DFT results

Crystal, Space group, System, Functional, Remark, Result, measured
AlB3N4, Pmm2, at 4 GPa, PET-OMAD-S+D3(BJ) (machine-learned potential), -, volume 8.9 Å^3/atom, -
AlCu, R-3m, +1% biaxial strain in the (10-10) plane, CHGNet 0.3.0 (machine-learned potential), -, volume 14.1 Å^3/atom, unstrained AlCu (C2/m): volume 14.03 Å³/atom (diffraction)
cubic BaZrO3, Pm-3m, +2.4% biaxial strain in the (110) plane, rigid-ion Morse (force field), -, volume 15.2 Å^3/atom, unstrained BaZrO3 (Pm-3m): volume 14.73 Å³/atom (diffraction)
CdMnSSe, Cm, +2.4% shear strain between [010] and [001], WC, -, theoretical VBM–CBM gap 0.79 eV, -
Fe3CoPd4Ni4, Pmm2, -0.8% biaxial strain in the (001) plane, DFT-PBEsol, -, a-axis lattice constant 3.594 Å; unit-cell parameter b 3.603 Å; unit-cell parameter c 11.19 Å; theoretical density 10.17 g/cm³; average nearest-neighbor distance 2.543 Å; shortest bond length from Co to its first coordination sphere 2.544 Å, -
rocksalt AlN, -, at 1.5 GPa, DFT-PBEsol, -, conduction-band effective mass 0.39 m0, -
In6Se5S, -, ultrathin sheet, DFT-PBE, doubtful, directional harmonic mean hole mass ⟨1/m_h*⟩⁻¹ 5.241 m0, -
monoclinic AlNbO4, -, +1.8% shear strain between [001] and [010], HSE06@PBE, -, theoretical E_g^dir 5.936 eV, -
FeSi, F-43m, -, DFT (LDA), -, theoretical VBM–CBM gap 0.00 eV, "FeSi (B20 cubic chiral, P213): band gap 0.06 eV (single crystal, electrical resistivity)"
LiNi2Sn, Fm-3m, -, DFT-PBE, -, volume 13.6 Å^3/atom, volume 13.25 Å³/atom (diffraction)
Rh2NiCu2Al5, C2/m, -1.6% uniaxial strain along [010], RPBE, -, electronic DOS in a window of about ±0.2 eV centered on the Fermi energy 0.331 states/eV per atom; E_strained − E_unstrained 2.350 meV atom⁻¹; stress along the uniaxial loading direction (positive for tension) -3.295 GPa, -
Cd6S2Se3Te, P3m1, -, PET-OMAD-S+D3(BJ) (machine-learned potential), -, volume 27.0 Å^3/atom, -